Ga4NP2As (space group Cm) / DFT-HSE06 / calculated E_g^dir: 0.457 eV
MgY2S3 (magnesium yttrium sulfide) (space group I4/mmm), (110) surface plane, 10.7 Å thick film / r2SCAN+SOC / workfunction: 2.29 eV
Zr2Ta3Si4 (zirconium tantalum silicide) (space group P2_1/c), (010) surface plane, 13.6 Å thick film / r2SCAN+SOC (remark: doubtful: it includes the strain energy of another functional's geometry) / surface energy σ: 2.63 J m-2
intermetallic Li2NiCu9 (space group P-3m1) / AM05 / electronic density of states near the Fermi level (within about 0.4 eV): 0.363 states/eV per atom
intermetallic Mn4FeAl5 (110) (space group P4/mmm), 7.9 Å thick film / DFT-HSE06 / net magnetization: 1.64 Bohr magnetons per atom
Pb2SnSe3 (lead tin selenide) (space group C2/m) / DFT-HSE06 / calculated electronic band gap: 0.31 eV [measured: Pb2SnSe3 (alloy, Fm-3m): band gap = 0.1 eV (film, doped, 2 K, infrared Landau-level magneto-spectroscopy)]
TaPd2Zn (space group P4/mmm), (110) surface, 4.0 Å film / r2SCAN+SOC / workfunction: 4.38 eV
Hf9Zr3N5F (space group P-1), dopants close together / DFT-HSE06 (remark: doubtful: it includes the strain energy of another functional's geometry) / pair interaction energy E_int (negative values indicate attraction): -0.057 eV
In4N2PAs (space group P-42m), S_P defect, on 1 of 4 sublattice sites / DFT-PBEsol / substitution energy: -1.19 eV
ordered HfSSe0.75Te0.25 (space group P3m1), As_S defect (site 1 of 4), on 1 of 12 sublattice sites / rVV10 / substitution energy: 2.47 eV
Hf2ZrNbN4 (space group I-4m2), (100) surface, 11.2 Å film / DFT-HSE06 / electronic density of states near the Fermi level (within about 0.2 eV): 0.288 states/eV per atom
magnesium nitride (Mg3N2) (space group Ia-3), Ge_Mg defect, on 1 of 24 sublattice sites / vdW-DF-cx (remark: doubtful: it includes the strain energy of another functional's geometry) / substitution energy: 3.04 eV